First-principles data

Crystal, Space group, System, Method, Remark, Result, observed
Ba2MnCrO6, P4/mmm, -, DFT-PBEsol, not the ground state, mean density of states in a window of roughly ±0.2 eV centred on EF 0.433 states/eV per atom; spin polarisation near the Fermi level 94.05 %; largest local spin magnetic moment μ_spin 2.898 μ_B, -
Ge2SiC, Pmm2, at 9 GPa, DFT-PBEsol, -, lattice parameter a 3.247 Å; b lattice parameter 3.707 Å; unit-cell edge length c 10.28 Å; ρ_calc 4.974 g/cc; average distance from each atom to its closest neighbor 2.112 Å; minimum first-shell distance around C 1.877 Å, -
GaTaAs2Br2, Pm, -, DFT (LDA), -, hole effective mass (harmonic mean over directions) 0.571 m_e, -
LiTaO3, Cmcm, -, DFT (r2SCAN), -, "calculated direct gap Eg,dir 4.275 eV", LiTaO3 (R3c): smallest direct gap = 4.9 eV (298 K)
WMo2S4TeSe, -, "sheet, -3% biaxial strain in its plane", PBE0@PBE, doubtful, electron affinity (EA) 2.92 eV, -
Li2HCl, R-3m, +1% uniaxial strain along [1-100], PBE0@PBE, -, calculated VBM–CBM gap 5.68 eV, -
Cs2PtI6, Fm-3m, "+2.4% biaxial strain in the (111) plane, other dimensions held", DFT-PBEsol, doubtful, hole effective mass (harmonic mean over directions) 0.888 m_e, -
CoPtNi2, Pmmm, -, DFT-PBEsol, -, cell volume per atom 11.7 A^3/atom, -
cubic RbPbBr3, Pm-3m, -, DFT-PBEsol, -, E_f -1.34 eV/atom, -
Li2SbNbO6, R-3, -, DFT-PBEsol, -, compression modulus 148 GPa, -
Li2RhAl, F-43m, +2.4% uniaxial strain along [110], vdW-DF, -, cell volume per atom 14.3 A^3/atom, unstrained Li2RhAl (F-43m): volume = 13.57 Å³/atom (diffraction)
HgMgSeTe, R3m, -, DFT-PBE, without LO-TO splitting, maximum zone-center phonon frequency (no LO-TO splitting) 232 1/cm, -
Ru2FeV, Fm-3m, on the lattice of Ru2FeSn, DFT-PBEsol, -, elastic stiffness coefficient c12 98.27 GPa; elastic stiffness coefficient c44 83.55 GPa; largest local spin magnetic moment μ_spin 3.191 μ_B; Poisson's ratio (Hill) 0.272; longitudinal sound speed in the polycrystalline material 5.350 km s⁻¹; transverse elastic wave velocity in the polycrystal 2.996 km s⁻¹, -
Nb2CN, Imm2, "+1.5% biaxial strain in the (001) plane, other dimensions held", DFT-PBE, -, mean density of states in a window of roughly ±0.2 eV centred on EF 0.550 states/eV per atom; average vF 3.233 10⁵ m/s; strain energy 11.13 meV atom⁻¹; ⟨σ∥⟩ (tension positive) 10.46 GPa, -
Bi2Te3, R-3m, -, PBE+D3(BJ), -, cell volume per atom 33.4 A^3/atom, volume = 33.95 Å³/atom (diffraction)
Co2PtNi5, Cmmm, -, MACE-MPA-0 (machine-learned potential), -, softest optical mode frequency at q = 0 (negative if unstable) 114.9 1/cm, -
CoNiGe2, Pmc2_1, +1% uniaxial strain along [010], DFT (LDA), -, longest Co–neighbour distance in the first coordination sphere 2.834 Å; mean ε_trans -0.312 %, -
ordered Si0.5Ge0.5, Pmma, -, DFT-PBEsol, -, softest optical mode frequency at q = 0 (negative if unstable) 92.45 1/cm, -
AlB5N6, P3m1, -, r²SCAN+D3(BJ)-ATM+SOC, -, cell volume per atom 10.4 A^3/atom, -
InWAs3, R-3c, on the lattice of LaWAs3, DFT (LDA), -, calculated VBM–CBM gap 0.00 eV, -
TaRhIr2, P4/mmm, -, SevenNet-0 (machine-learned potential), -, elastic stiffness coefficient c44 52.11 GPa; Poisson's ratio (Hill) 0.405; longitudinal sound speed in the polycrystalline material 4.597 km s⁻¹; transverse elastic wave velocity in the polycrystal 1.838 km s⁻¹; elastic-constant Debye temperature TD 251.1 K, -
Ta2VMn, P2/m, -, MACE-MPA-0 (machine-learned potential), -, softest optical mode frequency at q = 0 (negative if unstable) 101.7 1/cm, -
Co2NiAl, Pmmm, -, PET-OMat-S (machine-learned potential), -, softest optical mode frequency at q = 0 (negative if unstable) 201.0 1/cm, -
PdNiGe2, P2_1/m, -, DFT-PBEsol, -, minimum first-shell distance around Ge 2.324 Å; longest Ge–neighbour distance in the first coordination sphere 2.779 Å, -